DFT results

DFT-r2SCAN predicts that a NiPd2(01-11) slab (P-3m1) has a work function φ of 4.9 eV.

DFT-r2SCAN predicts that the (0001) surface of Li2AuSc2O4Cl (R-3m) has an ionization potential of 7.3 eV.

r2SCAN+U predicts that Ni6PtO8 (Fm-3m) has a shear modulus of elasticity of 86 GPa and an elastic modulus (E) of 223 GPa.

DFT-r2SCAN predicts that a Hf12N13(001) slab (I4/m) has a surface energy σ of 1.7 J/m^2.

DFT-r2SCAN predicts that HfTa16B4C15 (P-3m1) has a shear modulus of elasticity of 230 GPa and an elastic modulus (E) of 559 GPa.

DFT-r2SCAN gives the (0001) surface of MnCo3Al4 (R-3m) a surface energy σ of 1.9 J/m^2.

r2SCAN+U gives a Sr3Cu2Mo4O16(001) slab (P-1) an energy change upon H2O adsorption on a metal or metalloid ion of -1.48 eV, an energy change upon CO adsorption on a metal or metalloid ion of -1.43 eV and an adsorption energy difference (CO minus H2O) at a metal or metalloid cation site of 0.06 eV.

r2SCAN+rVV10 predicts that a Cs3CaSn2Br9(101) slab (Pnma) has a surface energy σ of 0.2 J/m^2.

HSEsol gives Tl2ThBr6 (C2/c) a net magnetization of 0.0 μ_B/atom.

r2SCAN+rVV10 predicts that Cs2NaLi3Bi2 (R3m) has a net magnetization of 0.0 μ_B/atom.

DFT-r2SCAN predicts that a BeGe20Si10N40(100) slab (Pm) (remark: may be polar) has a surface energy σ of 1.8 J/m^2.

DFT-HSE06 predicts that cubic cobalt(II) oxide (Fm-3m) has a volume per atom of 10 Å^3/atom. Experiment gives it a volume of 9.71 Å³/atom (diffraction).